Benchmark for Tl2S (P-3m1)

Lattice constant a. Calculations give 4.18 Å with r2SCAN. In the lab it is 4.05 Å (diffraction).

Volume. Calculations give 32.92 Å³/atom with r2SCAN-L, 28.95 Å³/atom with HSE06+D3, 29.97 Å³/atom with SCAN+rVV10, 29.58 Å³/atom with vdW-DF-cx, 31.86 Å³/atom with r2SCAN, 29.28 Å³/atom with PET-OMAD-S (machine-learned potential), 31.02 Å³/atom with PET-MAD-S 1.6 (machine-learned potential), 33.41 Å³/atom with HSE06, 31.2 Å³/atom with r2SCAN+SOC, 30 Å³/atom with r2SCAN+rVV10, 35.31 Å³/atom with rMS-RPBEl and 33.6 Å³/atom with PET-OMat-S (machine-learned potential). Measurements give 28.71 Å³/atom (diffraction).

Lattice constant c. Calculations give 6.307 Å with r2SCAN. In the lab it is 6.063 Å (diffraction).